| crystal | symmetry | system | method | remark | result | experiment |
|---|---|---|---|---|---|---|
| NaLi2AgI4 | I-42m | - | MACE-MPA-0 (machine-learned potential) | - | bulk modulus 15 GPa | - |
| La2CoSn | R3m, rhombohedral | -1.6% biaxial strain in the (11-20) plane | PBEsol | - | volume 23.5 Å³/atom | - |
| Gd2MnCo2 | Immm, orthorhombic | - | MACE-MPA-0 (machine-learned potential) | not the ground state | bulk modulus 75 GPa | - |
| alpha-NaFeO2-type SrHfN2 | R-3m, rhombohedral | - | LDA | - | lowest optical phonon at the zone centre (negative if imaginary) 102.3 cm⁻¹ | - |
| Rh2CuSi2 | P4/mbm, tetragonal | - | r2SCAN | - | energy of formation -0.57 eV/atom | - |
| Ge3Si6C | Cm, monoclinic | - | r2SCAN+rVV10 | doubtful: the gap is so narrow that the bands may be crossed or inverted | calculated band gap 0.14 eV | - |
| CaCdBi2S4Br2 | C2/m, monoclinic | - | r2SCAN | - | hole mass (harmonic mean over directions) 1.001 m_e; highest zone-centre vibration of the computed cell 306.0 cm⁻¹; energy of mixing from CaBiS2Br and CdBiS2Br in the C2/m structure -13.83 meV/atom | - |
| ordered Cd0.5Hg0.5Se0.5S0.25Te0.25 | Pm, monoclinic | - | PBEsol | - | volume 29.0 Å³/atom | - |
| Ba4SbTe2Cl | I4/mmm, tetragonal | - | PET-MAD-S 1.6 (machine-learned potential) | - | volume 42.4 Å³/atom | - |
| FeZn2 | Cmcm | - | PBEsol+SOC | - | net moment 0.76 μB/atom | - |
| Ta2MoSi2 | P4/mbm, tetragonal | - | r2SCAN+SOC | - | volume 15.2 Å³/atom | - |
| Ga2AlSb3 | Cmc2_1, orthorhombic | - | PBEsol | - | calculated band gap 0.37 eV | - |
| Cs2K2ZnBi2 | R-3m, rhombohedral | - | PBEsol | - | elastic Debye temperature 106.0 K | - |
| Mg2Ta2O7 | C2/m, monoclinic | - | mTASK | - | hole mass (harmonic mean over directions) 1.591 m_e | - |
| MgTe | P4_2/mnm, tetragonal | at 1 GPa | r2SCAN | - | static permittivity 7.0 | MgTe (β, wurtzite, P63mc) at ambient pressure: static permittivity = 6.1 |
| 1T-HfSe2 | P-3m1 | -1% uniaxial strain along [11-20] | r2SCAN+rVV10 | - | volume 25.1 Å³/atom | - |
| SbB3As4 | P-4m2, tetragonal | - | BEEF-vdW | - | volume 17.8 Å³/atom | - |
| LiCd2AlSe4 | I-4, tetragonal | at 8 GPa | HLE16 | - | calculated smallest direct gap 3.236 eV | - |
| Ca4BiSeSI | I-4m2 | - | LDA (VWN) | - | mean electron mass 0.31 m_e | - |
| SnO | Pmn2_1, orthorhombic | +1% biaxial strain in the (001) plane | HSE06 | - | calculated band gap 2.14 eV | unstrained SnO (P4/nmm): band gap = 0.7 eV |
| LaTiCu2Ga | I-4m2, tetragonal | - | PBEsol | doubtful | phonon-limited resistivity at 300 K 87.5 μΩ cm | - |
| Sr2TeBr2 | R-3m | +2.25% uniaxial strain along [0001] | r2SCAN+D3(BJ) | - | calculated smallest direct gap 3.734 eV | - |
| ordered CaSe0.5Te0.5 | P-6m2, hexagonal | - | PBEsol | - | volume 35.0 Å³/atom | - |
| ordered In0.25Ga0.75N | Pm, monoclinic | - | HSE06 | - | volume 12.3 Å³/atom | - |
| NaGeP | R3m | - | HSE06 | - | calculated smallest direct gap 2.173 eV | - |
| BaRhSiO6 | P312, trigonal | - | HSE12s | - | volume 13.4 Å³/atom | - |
| Mo4C3 | Cmmm | - | vdW-DF2 | doubtful: it includes the strain energy of another functional's geometry | energy of formation 0.05 eV/atom | - |
| BaCuIn3 | Pm-3m | - | SOGGA | - | lowest optical phonon at the zone centre (negative if imaginary) -52.44 cm⁻¹ | - |
| ScZn3InO6 | R3m | at 4 GPa | PBEsol | - | static permittivity 12.3 | - |
| orthorhombic MgSiN2 | - | +0.8% biaxial strain in the (001) plane | PBEsol | - | volume 10.8 Å³/atom | - |
| Au2CuSn | Pm, monoclinic | - | HLE17 | - | density of states within about 0.2 eV of the Fermi level 0.316 states/eV per atom | - |
| NiCN2 | P-6m2, hexagonal | at 4 GPa | PBEsol | - | calculated band gap 0.00 eV | - |